Formula & Space group & System & Theory & Volume [Å³/atom] & measured \\
\hline
hexagonal CuNiPt2 & #187 & - & PBE & 13.9 & - \\
AlB2N3 & C2/m & at 1 GPa & rev-vdW-DF2 & 10.1 & - \\
TaVN2 & P3m1 & - & r²SCAN & 11.4 & - \\
monoclinic Sn4Ni3Co3TeS3 & #8 & -1.6% uniaxial strain along [010] & PBEsol & 15.9 & - \\
HgCuTa2O6 & R32 & - & PBE & 12.3 & - \\
hexagonal PbGaLa & #194 & - & PBEsol & 26.7 & - \\
4H-elemental silver & #194 & started as P63/mmc & PBE & 17.8 & volume = 18.04 Å³/atom (diffraction) \\
tetragonal Sc3LaN4 & #139 & - & PET-OMAD-S (machine-learned potential) & 13.1 & - \\
InN & F-43m & - & GFN1-xTB (tight binding) & 17.4 & InN (P63mc): volume = 15.39 Å³/atom (diffraction) \\
cubic NiSe (nickel(II) selenide) & #225 & +1.5% biaxial strain in the (001) plane & PBEsol & 15.1 & unstrained NiSe (P63/mmc): volume = 15.51 Å³/atom (diffraction) \\
D023-Ga3Zr & - & - & PBEsol & 16.7 & - \\
monoclinic Y2O3 (yttria) & #11 & -0.75% biaxial strain in the (010) plane & MACE-MPA-0 (machine-learned potential) & 13.9 & unstrained Y2O3 (Ia-3): volume = 14.89 Å³/atom (diffraction) \\